First-principles data

Sc₂Pd₃Pt (R3̄m)
functional: WC
remark: doubtful: it includes the strain energy of another functional's geometry
formation energy: -0.78 eV/atom

CsInCdBr6 (P312)
functional: r2SCAN
formation energy: -1.40 eV/atom

NaLi₂BiI₆ (R3)
functional: PET-OMat-S (machine-learned potential)
B0: 15 GPa

Sn₄AsIBr₄ (Cm)
functional: HSE06
volume per atom: 35.9 Å^3/atom

Co₂HfSi₂ (I4/mmm), +3.6% shear deformation between [100] and [001]
functional: PBEsol
lowest optical phonon frequency at Γ (imaginary shown as negative): 132.5 cm^-1

PbMoF₆ (R3̄)
functional: SevenNet-0 (machine-learned potential)
lowest optical phonon frequency at Γ (imaginary shown as negative): 73.03 cm^-1

ZrSn₂Se₆ (C2/m)
functional: vdW-DF2
volume per atom: 29.6 Å^3/atom

Mg₂Y₃Ag (P4/mmm)
functional: optB88-vdW
volume per atom: 25.6 Å^3/atom

FeCo4Ni (P3m1)
functional: SevenNet-l3i5 (machine-learned potential)
formation energy: 0.02 eV/atom

Na₃TeF (Pm3̄m), (001) in-plane biaxial strain of -2.4%, no out-of-plane cell relaxation
functional: r2SCAN
remark: without LO-TO splitting
highest-frequency Γ mode without LO–TO splitting: 292 cm^-1

YFe₂Ge₂ (I4/mmm)
functional: rMS-RPBEl
remark: doubtful: it relaxed to a cell whose proportions differ from the given one's by over 8%
magnetization M: 1.00 μ_B/atom

SnHfSi2O8 (Cmmm)
functional: PET-OMat-S (machine-learned potential)
B0: 229 GPa

Cs₂MgI₂Cl₂ (I4/mmm)
functional: HSE06
computed electronic band gap: 4.48 eV

rhombohedral CdSnO₃, (101̄0) in-plane biaxial strain of +2.4%, no out-of-plane cell relaxation
functional: PBEsol
remark: without LO-TO splitting
highest-frequency Γ mode without LO–TO splitting: 562 cm^-1

Ga₄N₃As (P3m1)
functional: optB86b-vdW
DOS near EF (about ±0.2 eV): 0.142 states/eV per atom

Na3Ag2AuF6 (C2/m), +1.6% biaxial strain in the (001) plane, other dimensions held
functional: r2SCAN+D3(BJ)-ATM
mean clamped-ion dielectric constant: 3.123
n∞ (orientational average): 1.767

Hf₅Pt₃ (P4̄m2), +2% uniaxial deformation along [001]
functional: r2SCAN
lowest optical phonon frequency at Γ (imaginary shown as negative): 59.06 cm^-1

InAlS₃ (Cmc2₁)
functional: HSE06+D3(BJ)
conduction-band effective mass: 0.34 m_0

GaAl₂BN₄ (I4̄2m)
functional: r2SCAN
remark: without LO-TO splitting
highest-frequency Γ mode without LO–TO splitting: 808 cm^-1

CoPt (Pmma)
functional: LDA
remark: not the ground state
magnetization M: 0.00 μ_B/atom
measured: CoPt (CuAu type, P4/mmm): saturation moment per atom = 1 μB (0 K, ordered state)

IrGe (P2₁3)
functional: r2SCAN
volume per atom: 14.5 Å^3/atom
measured: IrGe (Pnma): volume = 15.37 Å³/atom (diffraction)

InTaSe₄ (P2/c)
functional: PET-OMat-S (machine-learned potential)
volume per atom: 25.6 Å^3/atom

LiTlCl₂ (Cmcm), biaxial ε∥ = +1.5%, (010) plane
functional: sX-LDA
computed Eg (direct): 4.233 eV

Y₃Si₂N₃O₄ (I4̄m2)
functional: PBEsol
B0: 224 GPa

MgTiAuCu (F4̄3m)
functional: rVV10
lowest optical phonon frequency at Γ (imaginary shown as negative): 96.46 cm^-1

Al4GaPAs4 (R3m)
functional: r2SCAN
lowest optical phonon frequency at Γ (imaginary shown as negative): 51.77 cm^-1

AgBO₂ (I4̄2d)
functional: rev-vdW-DF2
remark: doubtful
hole effective mass (harmonic mean over directions): 2.362 m_0

SrZnO2 (Pnma), at 8 GPa
functional: PET-OMat-S (machine-learned potential)
lowest optical phonon frequency at Γ (imaginary shown as negative): 38.29 cm^-1

BeHgGeS₄ (I4̄)
functional: SevenNet-0 (machine-learned potential)
remark: without LO-TO splitting
highest-frequency Γ mode without LO–TO splitting: 504 cm^-1

Mg3Pt2Au (P4/mmm), -0.75% biaxial strain in the (110) plane
functional: r2SCAN
remark: without LO-TO splitting
highest-frequency Γ mode without LO–TO splitting: 322 cm^-1

ordered Ga₀.₂Al₀.₈N (I4/m)
functional: r2SCAN
formation energy: -1.24 eV/atom

MgNi₂Ga (P4/mmm)
functional: SOGGA
DOS near EF (about ±0.2 eV): 0.592 states/eV per atom
average band velocity magnitude at EF: 4.397 10⁵ m/s
Hill shear modulus: 49.44 GPa
isotropic Young's modulus in the Voigt–Reuss–Hill (VRH) scheme: 132.6 GPa
C11: 226.5 GPa
C12: 59.62 GPa